Simulation summary

r2SCAN run on CuAu2 (#12) finished: volume = 15.7 Å³/atom
PET-MAD-S 1.6 (machine-learned potential) run on Sc6As2PS3 (#12) finished: energy of formation = -1.91 eV/atom
HSE06 run on ordered In0.25Al0.75Sb0.5P0.5 (#156) finished: theoretical smallest direct gap = 0.821 eV, hole mass (harmonic mean over directions) = 0.254 m_e, shear modulus (Hill average) = 35.50 GPa, Young's modulus (Hill average) = 90.09 GPa, elastic constant C11 = 115.9 GPa, elastic constant C12 = 42.98 GPa
PBEsol run on NaAu3TiTe4 (#215) finished: mean electron mass = 0.27 m_e
CHGNet 0.3.0 (machine-learned potential) run on MoB3 (R-3m), +2.4% biaxial strain in the (0001) plane finished: volume = 9.4 Å³/atom
r2SCAN run on ordered Zn0.5Cd0.5Al2O4 (#12) finished: highest zone-centre vibration of the computed cell = 744.8 cm⁻¹
PET-MAD-S 1.6 (machine-learned potential) run on WTi3C4 (#139) finished: energy of formation = -0.84 eV/atom
PBEsol run on Na2HfCl2Br4 (#12) (remark: doubtful) finished: mean electron mass = 1.51 m_e
HSE06 run on ZrRuAu2 (#123) (remark: doubtful: it includes the strain energy of another functional's geometry) finished: energy of formation = -0.44 eV/atom
r2SCAN run on ordered ZrTa1.5Nb1.5O6 (#1) finished: density = 7.080 g/cm³, mean distance to the nearest neighbour = 2.047 Å, lattice constant a = 6.753 Å, lattice constant b = 6.774 Å, lattice constant c = 6.775 Å, mean distance from Nb to its 5 nearest neighbours = 2.152 Å
r2SCAN run on PbGe2 (Cm) finished: lattice constant a = 7.512 Å, lattice constant b = 12.98 Å, lattice constant c = 4.288 Å, density = 6.816 g/cm³, mean distance to the nearest neighbour = 2.562 Å, mean distance from Pb to its 4 nearest neighbours = 2.729 Å
PBEsol run on Ce2N2Te (P-3m1) finished: bulk modulus = 102 GPa
r2SCAN+D3(BJ) run on WMo2S2Se4 (Cm), +2.4% uniaxial strain along [010], other dimensions held finished: lowest optical phonon at the zone centre (negative if imaginary) = 94.38 cm⁻¹
PBEsol run on Hf2WIn (P4/mmm) finished: bulk modulus = 140 GPa
SevenNet-0+D3(BJ) (machine-learned potential) run on CsLuS2 (R-3m) (remark: without LO-TO splitting) finished: top optical phonon = 270 cm-1
PBEsol run on Cd4Al2PNO4 (#8) finished: theoretical band gap = 0.18 eV
SG4 run on Pt (Cmcm) finished: lowest optical phonon at the zone centre (negative if imaginary) = -43.33 cm⁻¹
r2SCAN run on BaIrF6 (barium hexafluoroiridate(IV)) (#166) finished: lattice constant a = 7.494 Å, lattice constant c = 7.250 Å, density = 6.266 g/cm³, mean distance to the nearest neighbour = 2.049 Å
HSE06 run on In2GaAs2Sb (#1) finished: theoretical band gap = 0.30 eV
r2SCAN run on ordered FeSn0.5Ge0.5 (#225), same cell size and shape as Fe2AlGe finished: net moment = 0.00 μB/atom
PBEsol run on ordered PbZr0.5Ti0.5O3 (#8) finished: energy of formation = -2.45 eV/atom
rVV10 run on ordered Hf0.5Ti0.5S2 (#15) finished: energy of formation = -1.56 eV/atom
PBEsol run on BaHfSb2O8 (C2/m) finished: mean electron mass = 0.45 m_e
WC run on RuIrGa2 (#225) (remark: doubtful) finished: mean Fermi velocity = 7.076 10⁵ m/s
PBEsol run on YMn2Cd (#160) (remark: doubtful) finished: theoretical band gap = 0.00 eV
PBEsol run on EuP2O4I (#123) finished: lowest optical phonon at the zone centre (negative if imaginary) = -456.8 cm⁻¹
MACE-MPA-0 (machine-learned potential) run on Hf4N (Pm-3m) finished: lowest optical phonon at the zone centre (negative if imaginary) = 73.07 cm⁻¹
r2SCAN run on LaBi2O4I (#123) finished: volume = 19.7 Å³/atom; vs measured: volume 19.32 Å³/atom (diffraction)
r2SCAN run on ZrNi2Sb (P63/mmc) finished: density of states within about 0.2 eV of the Fermi level = 0.713 states/eV per atom
r2SCAN+SOC run on TiNbWN3 (P-6) finished: density of states within about 0.2 eV of the Fermi level = 0.056 states/eV per atom
HSE06 run on Pt2CuAl (P4/mmm) finished: density of states within about 0.2 eV of the Fermi level = 0.153 states/eV per atom, mean Fermi velocity = 8.690 10⁵ m/s
r2SCAN run on Na3TaSe2S2 (Fmm2) finished: highest zone-centre vibration of the computed cell = 419.1 cm⁻¹, energy of mixing from Na3TaS4 and Na3TaSe4 in the I-42m structure = 0.875 meV/atom